DFT results

| crystal | symmetry | case | method | remark | enthalpy of formation [eV/atom] | measured |
|---|---|---|---|---|---|---|
| tetragonal Cl6Cs2HgPd | I4/mmm, #139 | - | revTPSS | doubtful: it includes the strain energy of another functional's geometry | -1.2 | - |
| cubic Co5O8Zn | F-43m, #216 | - | PBEsol | - | -1.2 | - |
| orthorhombic Ni3PdPt2Si3 | Amm2, #38 | - | WC | doubtful: it includes the strain energy of another functional's geometry | -0.6 | - |
| tetragonal O4SiTi | I41md, #109 | - | r2SCAN | - | -3.1 | - |
| beta-O7Si2Y2 | - | - | PBE | doubtful: it includes the strain energy of another functional's geometry | -3.3 | - |
| orthorhombic HfO4Si | Fmmm, #69 | - | TPSS | doubtful: it includes the strain energy of another functional's geometry | -3.1 | HfO4Si (I41/amd): formation enthalpy = -2050 kJ/mol (powder, 298 K, drop solution calorimetry) |
| orthorhombic Br2O2W | Pmma, #51 | - | rev-vdW-DF2 | - | -1.6 | Br2O2W (phase not stated): formation enthalpy = -710.4 kJ/mol (single crystal) |
| rhombohedral CdMg2O3 | R3, #146 | - | MACE-MPA-0 (machine-learned potential) | - | -2.2 | - |
| Bi2Sb4Te5Se4 | - | sheet | r2SCAN | - | -0.2 | - |
| CrSiTe3 | R-3 | - | WC | doubtful: it includes the strain energy of another functional's geometry | -0.1 | - |
| tetragonal Mg3SSe2 | I-4m2, #119 | - | PBE+D3(BJ) | doubtful: it includes the strain energy of another functional's geometry | -1.3 | - |
| tetragonal GaH2LiNa | I4mm, #107 | - | PET-OMat-S (machine-learned potential) | - | -0.2 | - |